Formula; Space group; Case; Theory; Remark; Result; experimental value
Ga2Hf3Ni4Sb2Zr; C2; -; r2SCAN; -; volume 17.7 Å³ per atom; -
GeO4W; P4/mmm; -; PET-MAD-S 1.6 (machine-learned potential); -; volume 9.9 Å³ per atom; -
tetragonal LaVO4; I41/amd; +1.5% biaxial strain in the (001) plane; MS0; -; calculated band gap 3.62 eV; unstrained LaVO4 (monoclinic monazite, P21/c): band gap = 3.4 eV (powder, 300 K, diffuse reflectance)
hexagonal FeGe; P6/mmm; +0.8% uniaxial strain along [11-20]; MACE-MPA-0 (machine-learned potential); -; "energy relative to the unstrained cell 0.605 meV/atom; uniaxial stress, positive in tension 1.690 GPa"; -
Cu3Mo; Pmmn; -; BEEF-vdW; -; calculated band gap 0.00 eV; -
Cu7O12Sc; Im-3; +3% biaxial strain in the (110) plane; SevenNet-l3i5 (machine-learned potential); -; "energy relative to the unstrained cell 12.31 meV/atom; mean in-plane stress, positive in tension 6.584 GPa"; -
RuTaW2; Fm-3m; -; r²SCAN+SOC; -; volume 15.7 Å³ per atom; -
α-nitrogen (N); -; -; HSE12; doubtful: the result may owe much to the strain of another method's geometry; calculated smallest direct gap 10.26 eV; N2 (Pa-3): optical gap = 8.5 eV (film, 6 K, VUV absorption)
CuSiZr; P6_3/mmc; -; PBEsol; -; "density of states within about 0.2 eV of the Fermi level 0.413 states/eV per atom; shear modulus (Hill average) 78.13 GPa; Young's modulus (Hill average) 199.7 GPa; elastic constant C11 299.4 GPa; elastic constant C12 83.64 GPa; elastic constant C13 128.2 GPa"; -
CaCs2O4Sn; P2/m; -; SevenNet-l3i5 (machine-learned potential); without LO-TO splitting; highest zone-center phonon frequency 485 cm⁻¹; -
BaBi2Sn; Cmcm; +3% biaxial strain in the (100) plane, other dimensions held; MACE-MPA-0 (machine-learned potential); -; "energy relative to the unstrained cell 13.43 meV/atom; mean in-plane stress, positive in tension 1.861 GPa"; -
Mo2Ru3; P3m1; +1.5% uniaxial strain along [0001]; PET-OMAD-S (machine-learned potential); -; "energy relative to the unstrained cell 3.842 meV/atom; uniaxial stress, positive in tension 5.772 GPa"; -
Ba4NiPdSr6; Pmmm; -; MACE-MPA-0 (machine-learned potential); -; formation energy -0.11 eV per atom; -
BrI6K; C2/m; -; SevenNet-l3i5+D3(BJ) (machine-learned potential); -; formation energy -0.77 eV per atom; -
Cu2ZnTiS4; Pmn21; -; CAM-B3LYP; -; calculated band gap 4.80 eV; -
Ga4ScTa2; I4/mmm; on the lattice of ScV2Ga4; HSE06; -; "elastic constant C33 427.6 GPa; elastic constant C44 116.0 GPa; Poisson's ratio (Hill average) 0.264; longitudinal speed of sound in a polycrystal 5.985 km/s; transverse speed of sound in a polycrystal 3.388 km/s; elastic Debye temperature 451.8 K"; -
AgCo3Cu2In2; R3m; -; r²SCAN+rVV10; -; "density of states within about 0.2 eV of the Fermi level 0.522 states/eV per atom; spin polarisation near the Fermi level -43.65 %; largest spin moment on one atom 1.799 μB"; -
C6H6N4O2; P-1; -; LDA; -; calculated smallest direct gap 2.279 eV; -
Ag4GeS6Si; Cm; -; PBEsol; -; calculated smallest direct gap 0.924 eV; -
Pt8V; I4/mmm; -; PBEsol+SOC; -; density of states within about 0.2 eV of the Fermi level 1.064 states/eV per atom; -
Ta5W2; C2/m; -1.5% biaxial strain in the (001) plane, other dimensions held; r²SCAN+SOC; -; density of states within about 0.2 eV of the Fermi level 0.870 states/eV per atom; -
Ti2Pd2InSb; Ama2; at 2.5 GPa; r2SCAN; -; calculated smallest direct gap 0.538 eV; -
YScTl2Se4; P-1; P-1 order; PET-MAD-S 1.6 (machine-learned potential); -; "shear modulus (Hill average) 26.52 GPa; Young's modulus (Hill average) 65.56 GPa; highest zone-centre vibration of the computed cell 235.2 cm⁻¹; energy relative to the P2/m order -2.604 meV/atom; Poisson's ratio (Hill average) 0.236; longitudinal speed of sound in a polycrystal 3.453 km/s"; -
CoGe2; I4/mmm; -; r2SCAN; -; "longitudinal speed of sound in a polycrystal 4.708 km/s; transverse speed of sound in a polycrystal 2.105 km/s; elastic Debye temperature 294.1 K"; -